{"formula": "(NH4)2TiF6", "sg": "P-3m1", "xc": "HSE06+D3", "calculated least direct gap [eV]": 7.29, "density [g/cm³]": 2.32, "energy above competing phases [meV/atom]": -59}
{"formula": "tetragonal AlTa2O6", "sg": "P42/mnm", "xc": "DFT-HSE06", "calculated least direct gap [eV]": 1.55, "density [g/cm³]": 8.39, "energy above competing phases [meV/atom]": 43}
{"formula": "rhombohedral CsSbO3", "sg": "R-3", "xc": "HSE06+D3", "calculated least direct gap [eV]": 4.80, "calculated band gap with spin-orbit coupling [eV]": 4.58, "density [g/cm³]": 5.52, "energy above competing phases [meV/atom]": -8}
{"formula": "triclinic SrCa3La2As2O12", "sg": "P1", "xc": "r2SCANh", "calculated least direct gap [eV]": 5.71, "density [g/cm³]": 5.43, "energy above competing phases [meV/atom]": 55}
{"formula": "rhombohedral Ba2LuBiO6", "sg": "R-3", "xc": "r2SCANh", "calculated least direct gap [eV]": 3.50, "density [g/cm³]": 8.15, "energy above competing phases [meV/atom]": -101}
{"formula": "monoclinic AgAsO4", "sg": "C2/c", "xc": "DFT-HSE06", "calculated least direct gap [eV]": 2.83}
{"formula": "triclinic AgZn3GaS5", "sg": "P1", "xc": "DFT-HSE06", "calculated least direct gap [eV]": 2.80, "calculated band gap with spin-orbit coupling [eV]": 2.79, "density [g/cm³]": 4.28, "energy above competing phases [meV/atom]": 12}
{"formula": "monoclinic Mg2TeO5", "sg": "C2/c", "xc": "DFT-HSE06", "calculated least direct gap [eV]": 4.69, "calculated band gap with spin-orbit coupling [eV]": 4.54, "density [g/cm³]": 4.81, "energy above competing phases [meV/atom]": 10}
{"formula": "CdIn4Sb4Se", "sg": "R3m", "xc": "DFT-HSE06", "calculated least direct gap [eV]": 0.32}
{"formula": "rhombohedral RbBS2", "sg": "R-3c", "xc": "DFT-HSE06", "calculated least direct gap [eV]": 3.86, "calculated band gap with spin-orbit coupling [eV]": 3.86}
{"formula": "trigonal CsHgBr3", "sg": "P3121", "xc": "DFT-HSE06", "calculated least direct gap [eV]": 2.43, "calculated band gap with spin-orbit coupling [eV]": 2.08, "measured": "CsHgBr3 (trigonal noncentrosymmetric, P32): band gap = 3.0 eV (powder, UV-vis diffuse reflectance)"}
{"formula": "rhombohedral LuBi3O6", "sg": "R-3", "xc": "DFT-HSE06", "calculated least direct gap [eV]": 3.94, "calculated band gap with spin-orbit coupling [eV]": 3.41}
{"formula": "trigonal Ca2SeBr2", "sg": "P-3m1", "xc": "HSE06+D3", "calculated least direct gap [eV]": 4.88, "calculated band gap with spin-orbit coupling [eV]": 4.04, "density [g/cm³]": 3.72, "energy above competing phases [meV/atom]": 7}
{"formula": "Ba3Zr2O7", "sg": "I4/mmm", "xc": "B3LYP", "calculated least direct gap [eV]": 5.22, "calculated band gap with spin-orbit coupling [eV]": 5.03, "density [g/cm³]": 5.95, "energy above competing phases [meV/atom]": -1}
{"formula": "beta-Sr2SiO4", "sg": "P21/c", "xc": "DFT-HSE06", "calculated least direct gap [eV]": 6.35, "density [g/cm³]": 4.51, "energy above competing phases [meV/atom]": -51, "measured": "Sr2SiO4 (orthorhombic, Pnma): density = 4.506 g/cm³"}
{"formula": "calcite-type ScBO3", "xc": "r2SCAN0", "calculated least direct gap [eV]": 7.52, "density [g/cm³]": 3.49, "energy above competing phases [meV/atom]": -20, "measured": "density = 3.45 g/cm³ (calcite type)"}